DFT results

crystal & space group & system & functional & remark & result & observed \\
\hline
BaRhB & P4/nmm & Ag substituting for Rh, 1 in 8 & r²SCAN+SOC & - & electronic DOS in a window of about ±0.4 eV centered on the Fermi energy 0.605 states/eV per atom & - \\
Ca3Ag2 & P4/mbm & (101) surface plane, thickness t = 11.4 Å & MS0 & - & electronic DOS in a window of about ±0.2 eV centered on the Fermi energy 0.662 states/eV per atom & - \\
rock-salt zirconium monocarbide & - & Cd incorporated on the Zr sublattice, dopant: Cd, 6.25% & MGGAC & - & electronic DOS in a window of about ±0.4 eV centered on the Fermi energy 0.217 states/eV per atom & - \\
ScZr2N3 & - & thin (10-10)-oriented layer, ~11 Å slab cut parallel to {211} of the cubic parent structure, with O occupying the outermost N sites & BEEF-vdW & - & electronic DOS in a window of about ±0.2 eV centered on the Fermi energy 0.376 states/eV per atom & - \\
CaMgAu4In2 & R-3m & (11-20) surface plane, thickness t = 11.9 Å & r²SCAN+SOC & - & work function 4.1 eV & - \\
ZrSn4S10 & C2/m & two-dimensional crystal, 2-layer slab & r²SCAN+D3(BJ)-ATM & doubtful & me* 1.25 m₀ & - \\
Cu2GeTe3 (copper germanium telluride) & Cm & - & optPBE-vdW & - & electronic DOS in a window of about ±0.4 eV centered on the Fermi energy 0.240 states/eV per atom & - \\
Co2Pt3 & I4/mmm & Fe incorporated on the Co sublattice, 1 of 10 replaced & PBEsol & - & length of lattice vector a 2.688 angstrom; cell length c 18.59 angstrom; average distance from the impurity site to the 12 nearest atoms 2.646 angstrom; atomic volume change ΔΩ/Ω0 0.304 % & - \\
LaIrSiP & P4/nmm & Cu substituting for Ir, 1 in 8 & optB88-vdW & doubtful: it includes the strain energy of another functional's geometry & substitution energy E_sub 1.8 eV & - \\
La3Bi2S & P-3m1 & - & MACE-MPA-0 (machine-learned potential) & - & cell volume per atom 33 Å³/atom & - \\
orthorhombic BTO & - & Cd incorporated on the Ti sublattice, 1 of 8 replaced & r²SCAN+D3(BJ)-ATM & doubtful: the moment doesn't fit the electron count, so bands are partly filled on this k-mesh & net spin magnetisation per cell 1.353 μ_B; maximum atom-resolved spin moment 0.161 μ_B & - \\
Ca2PdAl3 & P63/mmc & (10-10) surface plane, thickness t = 14.5 Å & vdW-DF3-opt2 & doubtful: it includes the strain energy of another functional's geometry & surface energy per unit area 1.0 J m-2 & - \\
BaZrIr & P4/nmm & - & r²SCAN+SOC & - & cell volume per atom 28 Å³/atom & - \\
TaIr2RuSi2 & I4mm & - & r²SCAN+D3(BJ) & - & ΔHf -0.7 eV/atom & - \\
SrNiCuSi & P-6m2 & (11-20) surface plane, thickness t = 4.0 Å & r2SCAN & - & surface energy per unit area 1.2 J m-2 & - \\
AgBi2O3F & P21/m & (010) surface, 8.9 Å film & r2SCAN & - & surface energy per unit area 0.4 J m-2 & - \\
CoNi3 & Imm2 & - & PET-OMat-S (machine-learned potential) & - & lowest zone-center optical phonon frequency (negative if imaginary) 142.9 1/cm & - \\
NbV4In & F-43m & neutral V-on-Nb antisite, 24-atom cell, from the pure elements & r²SCAN-L & - & E_f 0.7 eV & - \\
SnS (tin(II) sulfide) & Cmc21 & two-dimensional crystal, 1-layer slab & HISS & - & calculated E_gap 2.5 eV & SnS (orthorhombic monolayer, Pnma): optical gap = 1.4 eV (monolayer, UV-visible absorption) \\
Sr2PbSnO6 & P21/c & Bi incorporated on the Pb sublattice, 1 of 4 replaced & PET-OMAD-S (machine-learned potential) & - & substitution energy E_sub -0.3 eV & - \\
TaPbSe2 & Cmcm & - & r2SCAN & - & length of lattice vector a 3.470 angstrom; length of lattice vector b 6.004 angstrom; cell length c 18.81 angstrom; mass per unit volume 9.256 g/cm3; mean nearest-neighbour distance 2.708 angstrom; mean bond length at the Se site for 3-fold coordination 2.592 angstrom & - \\
RbKSn2Bi2 & P3m1 & Te incorporated on the Bi sublattice (site 2 of 2), 1 of 8 replaced & r2SCAN & doubtful & substitution energy E_sub -0.2 eV & - \\
Hf8Sn & I4/mmm & (110) surface plane, thickness t = 13.4 Å & SCAN+rVV10 & - & work function 4.2 eV & - \\
TlTaF6 & R-3m & (11-20) surface plane, thickness t = 7.8 Å & r2SCAN & - & calculated lowest direct band-gap energy E_dir 5.728 eV & - \\
Zr8NO3 & C2/m & neutral C interstitial, 36-atom cell, from the pure elements & rMS-RPBEl & doubtful: it includes the strain energy of another functional's geometry & E_f -1.2 eV & - \\
Sr2IrGe & Amm2 & - & r2SCAN & - & calculated E_gap 0.0 eV & - \\
Ruddlesden-Popper Ba2ZrO4 & - & (100) surface plane, thickness t = 10.4 Å & r2SCAN & - & electron affinity 0.8 eV & - \\
ordered InSb0.25P0.75 & P-43m & - & WC & doubtful: it includes the strain energy of another functional's geometry & energy of mixing ΔE_mix (reference states: InP and InSb, both in space group F-43m) 40.30 meV atom⁻¹ & - \\
ZrVGe & I4/mmm & (001) surface, 7.2 Å film & mBEEF & - & electronic DOS in a window of about ±0.2 eV centered on the Fermi energy 0.776 states/eV per atom & - \\
MgLaRhGe2 & I-4m2 & Sr incorporated on the La sublattice, 1 of 5 replaced & r²SCAN+SOC & - & substitution energy E_sub 1.1 eV & - \\
CaScCuSe3 & Cmcm & Ni incorporated on the Cu sublattice, 1 of 6 replaced & PBEsol+SOC & doubtful: the moment doesn't fit the electron count, so bands are partly filled on this k-mesh & net spin magnetisation per cell 0.535 μ_B; maximum atom-resolved spin moment 0.340 μ_B; maximum absolute site-resolved orbital moment m_orb 0.018 μ_B & - \\
Nb2CN & Imm2 & (100) surface plane, thickness t = 8.9 Å & r2SCAN & - & mean nearest-neighbour distance 2.144 angstrom; separation of the film's two opposite outermost atomic planes 7.290 angstrom; minimum distance between any two atoms 2.007 angstrom & - \\